Calculated properties

| Compound | Space group | System | measured | Theory | Remark | Result |
|---|---|---|---|---|---|---|
| Sr2Ca2SiGe | Pmn21 | - | - | DFT-PBEsol | - | calculated largest gap near EF 0.387 eV; calculated E_gap (HOMO-LUMO) 0.387 eV |
| HfWVC3 | P3m1 | - | - | PET-OMAD-S (machine-learned potential) | without LO-TO splitting | ω_max(Γ) 695 cm^-1 |
| W2Mo2S7Se | Cm | Sb incorporated on the W sublattice (site 2 of 2), substituted fraction x = 1/4 | - | PBE+D3(BJ) | - | substitution energy E_sub 5.30 eV |
| MgHfTiO5(1 0 0) surface | C2/m | 10.0 Å thick | - | DFT (r2SCAN) | - | IP 7.63 eV |
| MoSSe | Pnma | neutral S vacancy, supercell size: 24 atoms | MoSSe (Janus 1H monolayer, P3m1): optical gap 1.75 eV (monolayer, 77 K, photoluminescence) | DFT (LDA) | - | calculated largest gap near EF 0.217 eV; calculated E_gap (HOMO-LUMO) 0.217 eV |
| Ti3CrN4 | P4/mmm | - | - | WC | - | calculated electronic band gap 0.00 eV |
| ScInN2(10-10) surface | R-3m | 4.7 Å thick | - | DFT-PBEsol | - | mean NN distance 2.093 Å; slab thickness d between the centres of the outermost atoms 4.968 Å; shortest interatomic contact 1.975 Å |
| Ti2CN | Amm2 | neutral N vacancy (site 2 of 3), 24-atom host supercell, chemical potentials taken from the elemental phases | - | MACE-MPA-0 (machine-learned potential) | - | E_f 3.11 eV |